DFT results

| compound | symmetry | case | experiment | theory | remark | net moment [μB/atom] |
|---|---|---|---|---|---|---|
| Fe3PbGe2 | #187 | on the lattice of Fe3Sn2Pb | - | BEEF-vdW | - | 1.21 |
| Ag2MnSnS4 | #121 | - | - | r²SCAN+rVV10 | - | 0.00 |
| PbMnF6 | #148 | - | - | BEEF-vdW | - | 0.38 |
| VInF3 | #221 | -3% biaxial strain in the (111) plane | - | rMS-RPBEl | - | 0.00 |
| L10 MnRh | P4/mmm | - | - | HSE | - | 2.51 |
| NiAu | #166 | - | - | r²SCAN | - | 0.40 |
| full-Heusler TiCo2Ge | - | -1% biaxial strain in the (110) plane | unstrained TiCo2Ge (L2_1 Heusler, Fm-3m): saturation moment per atom 0.485 μB (5 K, SQUID magnetometry) | GGA-PBEsol | - | 0.49 |
| HfCo2Cu | #123 | - | - | GGA-PBEsol | - | 0.16 |
| KRuF6 | R-3 | - | - | GGA-PBEsol | - | 0.38 |
| Re2FeAl | #47 | - | - | GGA-PBEsol | doubtful | 0.22 |
| PbSc2RuO6 | #146 | - | - | LDA+SOC | - | 0.20 |
| FeCoNi4 | Pmm2 | - | - | GGA-PBEsol | - | 1.11 |
| VMoSe4 | P-6m2 | - | - | r²SCAN+rVV10 | - | 0.17 |
| Pb2CrO4 | I4/mmm | - | - | HISS | - | 0.29 |
| MnNi5 | Cmmm | on the lattice of TaNi5 | - | r²SCAN | - | 1.19 |
| V2Co3Al | #123 | - | - | GGA-PBEsol | - | 0.64 |
| Zr2FeRh | Cmmm | - | - | HSE | - | 0.42 |
| V3S5Se | #156 | - | - | DFT-LDA | - | 0.17 |
| LaPrSc2Pt4Zn2 | #21 | - | - | GGA-PBEsol | - | 0.24 |
| CsCl-type TiCo | - | +6.75% shear strain between [001] and [110] | - | r²SCAN | - | 0.44 |
| MnPdNi4 | #216 | - | - | vdW-DF-cx | - | 0.86 |
| CaCoSn | P4/nmm | - | - | DFT-LDA | - | 0.23 |
| L12 Fe3Pt | - | - | saturation moment per atom 2.2 μB (Cu3Au (L1_2) type, ordered, extrapolated to 0 K, magnetization) | GGA-PBEsol | - | 2.03 |
| HfZrTiMnAl3 | P3m1 | - | - | r²SCAN | doubtful | 0.31 |